Calculated properties

NaYO$_2$ (R$\bar{3}$m) | MVS | calculated lowest direct band-gap energy E$_{dir}$ 5.613 eV
Zr4Pd4In2BiSb (I-4), +1.5% biaxial strain in the (001) plane, other dimensions held | HSE06 | calculated lowest direct band-gap energy E$_{dir}$ 0.604 eV | strain energy E$_s$ 7.738 meV/atom | avg. in-plane stress (+ = tension) 3.913 GPa
Tl$_2$NbO$_3$F (I4mm), -1% uniaxial strain along [100] | M06-2X | calculated lowest direct band-gap energy E$_{dir}$ 6.427 eV
Sc$_3$BiSeO$_5$ (P2$_1$/m) | PBEsol | calculated lowest direct band-gap energy E$_{dir}$ 2.062 eV
Y3ScO6 (R-3), +4.5% uniaxial strain along [0001], other dimensions held | TPSSh | calculated lowest direct band-gap energy E$_{dir}$ 5.364 eV
LiCuHgSiS$_4$ (I$\bar{4}$) | HSE12s | calculated lowest direct band-gap energy E$_{dir}$ 2.435 eV | hole effective mass (harmonic mean over directions) 2.090 m0
WS$_2$ (P$\bar{6}$m2) | HSEsol | calculated lowest direct band-gap energy E$_{dir}$ 2.400 eV | hole effective mass (harmonic mean over directions) 0.803 m0 [expt.: WS2 (P63/mmc): smallest direct gap = 1.98 eV (300 K, A exciton transition energy, exciton binding not added); WS2 (single layer, P63/mmc): hole mass = 0.4 m_e (monolayer, film, 110 K, ARPES)]
In$_5$Ga$_3$Se$_8$ (P3m1), -1% uniaxial strain along [11-20] | HSE06@PBE | calculated lowest direct band-gap energy E$_{dir}$ 1.175 eV
BaNa$_2$GeSSe$_3$ (P1) | r2SCANh | calculated lowest direct band-gap energy E$_{dir}$ 2.824 eV
AlTe$_2$ (P$\bar{1}$) | HSE12s | calculated lowest direct band-gap energy E$_{dir}$ 0.921 eV
Rb$_2$CsNbO$_4$ (I$\bar{4}$2m), +1.5% shear strain between [001] and [100] | M06-SX | calculated lowest direct band-gap energy E$_{dir}$ 5.028 eV
Mo4S7Te (P3m1) | HSE06 | calculated lowest direct band-gap energy E$_{dir}$ 0.963 eV